First-principles data

trigonal ordered Sn0.5Ge0.5O2 (P321)
functional: rigid-ion Morse (force field)
volume per atom: 23.1 Å^3/atom

orthorhombic In2Sc2YN5 (Imm2), +1% (001) biaxial strain
functional: LDA
volume per atom: 12.2 Å^3/atom

monoclinic Pt2Ni2GeSi3 (Pm), under an applied pressure of 2.5 GPa
functional: PBE
volume per atom: 14.1 Å^3/atom

Mg3ZnO4 (Pm-3m), at 10 GPa
functional: SevenNet-0 (machine-learned potential)
volume per atom: 9.2 Å^3/atom

trigonal AlPdAg2 (P3m1), under an applied pressure of 2.5 GPa
functional: r2SCAN
volume per atom: 15.8 Å^3/atom

alpha-VNaO2
functional: PBEsol
remark: not the ground state
volume per atom: 10.2 Å^3/atom

monoclinic Sn3S4Se2 (Cm), -1.5% (001) biaxial strain
functional: PET-OMAD-S+D3(BJ) (machine-learned potential)
volume per atom: 21.7 Å^3/atom

hexagonal NbCrS4 (P-6m2), -1.2% (0001) biaxial strain
functional: r2SCAN+rVV10
remark: doubtful
volume per atom: 17.6 Å^3/atom

monoclinic Cd2Sn2SSe3 (Pm), under an applied pressure of 2 GPa
functional: optB88-vdW
volume per atom: 25.1 Å^3/atom

tetragonal HfCo2Si2 (I4/mmm)
functional: PBE
volume per atom: 13.4 Å^3/atom

orthorhombic Zn2LiNa3S4 (Imm2), +0.8% [100] uniaxial strain
functional: MACE-MPA-0 (machine-learned potential)
volume per atom: 21.3 Å^3/atom

tetragonal divanadium hydride (I4_1/amd), -2% (100) biaxial strain
functional: PBE
volume per atom: 9.4 Å^3/atom

tetragonal CuSn2Cd3O6 (P4mm)
functional: LDA
volume per atom: 14.5 Å^3/atom

SnPtS4 (C2/m), at 1 GPa
functional: PBE+D3(BJ)
volume per atom: 19.8 Å^3/atom

cadmium telluride
functional: PBE+D3(BJ)
volume per atom: 34.3 Å^3/atom
measured: volume = 34.01 Å³/atom (diffraction)

rhombohedral PbRb2SeSO6 (R-3m)
functional: PBEsol
volume per atom: 18.2 Å^3/atom

orthorhombic VAgCaO4 (Cmcm)
functional: PBE+U
volume per atom: 14.5 Å^3/atom
measured: VAgCaO4 (Pnma): volume = 13.83 Å³/atom (diffraction)

orthorhombic Na5In3O4 (Pmm2), -0.5% [010] uniaxial strain
functional: PBE
volume per atom: 18.7 Å^3/atom

InSb (P4/mmm)
functional: PBE
volume per atom: 29.6 Å^3/atom
measured: InSb (F-43m): volume = 33.98 Å³/atom (diffraction)

tetragonal AlFeBi2O6 (I4/m)
functional: LDA
volume per atom: 10.4 Å^3/atom

cubic aluminum phosphide, +0.8% (110) biaxial strain
functional: PBE
volume per atom: 21.1 Å^3/atom

orthorhombic AlTlPAs (Pmm2)
functional: PW91
volume per atom: 25.8 Å^3/atom

orthorhombic NbTiSi4 (F222), -3.6% (010) biaxial strain
functional: PET-OMat-S (machine-learned potential)
volume per atom: 13.8 Å^3/atom

tetragonal MoTaN (P4/nmm), +0.8% [100] uniaxial strain
functional: PBE
volume per atom: 12.6 Å^3/atom
measured: unstrained MoTaN (P4/nmm): volume = 12.34 Å³/atom (diffraction)

monoclinic Nb3VTa2C6 (C2/m), +2.25% (100) biaxial strain
functional: r2SCAN
volume per atom: 11.3 Å^3/atom

trigonal Nb3TiC2N2 (P3m1)
functional: PET-OMat-S (machine-learned potential)
volume per atom: 11.2 Å^3/atom

tetragonal Ir2GdKS6 (P4/mmm), under an applied pressure of 1 GPa
functional: MACE-MPA-0 (machine-learned potential)
volume per atom: 20.3 Å^3/atom

tetragonal ordered Sc0.8Al0.2N (I4/mmm), -2% [100] uniaxial strain
functional: SevenNet-l3i5+D3(BJ) (machine-learned potential)
volume per atom: 10.6 Å^3/atom

ScN (P63/mmc), +0.75% biaxial strain in the (0001) plane
functional: optB88-vdW
volume per atom: 13.6 Å^3/atom
measured: unstrained ScN (Fm-3m): volume = 11.39 Å³/atom (diffraction)

cubic In2RuLi (Fm-3m)
functional: PBEsol+SOC
volume per atom: 16.6 Å^3/atom
measured: volume = 16.69 Å³/atom (diffraction)

tetragonal W2Ta3C5 (I4/mmm), under an applied pressure of 6 GPa
functional: PET-OMAD-S (machine-learned potential)
volume per atom: 10.5 Å^3/atom

rhombohedral ordered Al1.5Ga0.5O3 (R3)
functional: SevenNet-l3i5 (machine-learned potential)
volume per atom: 9.1 Å^3/atom